First-principles data

TM gives BaSrNi4Zn6 (space group Amm2) (remark: doubtful: it includes the strain energy of another functional's geometry) a ΔHf of -0.2 eV/atom.

hybrid DFT (HSE06) predicts that the (10-10) surface of WCoGe (space group P-62m) (10.4 Å film) (remark: doubtful: the cells may differ in a second way, such as a distortion that only some of them made, so their differences needn't come from the stated change) has an E_vac − EF of 4.3 eV.

As measured, HgS (F-43m) has a volume of 25.05 Å³/atom (diffraction). Stillinger-Weber (force field) predicts that HgS (space group Pmmn, no. 59) has a volume of 29 Å3/atom.

vdW-DF2 predicts that a 2D form of CaBi2S4 (space group R-3m, no. 166) (layer count 1) has a ΔHf of -1.0 eV/atom.